AuSbS2 in P3m1, at 0.5 GPa
functional: DFT-PBEsol
volume: 24.9 Å³ per atom

SnGeSiS6 in P2
functional: DFT-PBEsol
volume: 29.9 Å³ per atom

ordered Ta0.5Nb0.5N in P-6, -2.4% biaxial strain in the (0001) plane
functional: PET-OMat-S (machine-learned potential)
volume: 11.3 Å³ per atom

Au5Sn in R32
functional: DFT-PBE
volume: 18.9 Å³ per atom
lab value: volume = 17.88 Å³/atom (diffraction)

Al3P2As in P3m1
functional: DFT (LDA)
volume: 20.8 Å³ per atom

HfZrO4 in P21212
functional: DFT-r2SCAN
volume: 12.3 Å³ per atom

SrHfO3 in Imma
functional: PET-MAD-S 1.6 (machine-learned potential)
volume: 13.7 Å³ per atom

LaReSbBi in I4/mmm
functional: DFT-PBEsol
volume: 25.0 Å³ per atom

Cs4PbCl6 in R-3c
functional: PET-OMAD-S (machine-learned potential)
volume: 36.8 Å³ per atom

MgSbBiS in P4/nmm, at 3 GPa
functional: DFT (LDA)
volume: 23.2 Å³ per atom

SbNb2BiO10 in Pm
functional: DFT-r2SCAN
volume: 14.0 Å³ per atom

anatase-type ZrO2, -2% biaxial strain in the (110) plane
functional: rigid-ion Morse (force field)
volume: 14.0 Å³ per atom
lab value: unstrained ZrO2 (P21/c): volume = 11.74 Å³/atom (diffraction)

CoNiGeSi in Pm, +1% uniaxial strain along [001]
functional: DFT-PBE
volume: 12.8 Å³ per atom

stannite-type Cu2CdSnS4
functional: CHGNet 0.3.0+D3(BJ) (machine-learned potential)
volume: 20.7 Å³ per atom

Fe5Co2PdNi2 in P4/mmm, at 6 GPa
functional: DFT-PBE
volume: 11.7 Å³ per atom

In2Te5 in I4/m
functional: DFT-PBEsol
volume: 33.2 Å³ per atom
lab value: In2Te5 (C2/c): volume = 35.19 Å³/atom (diffraction)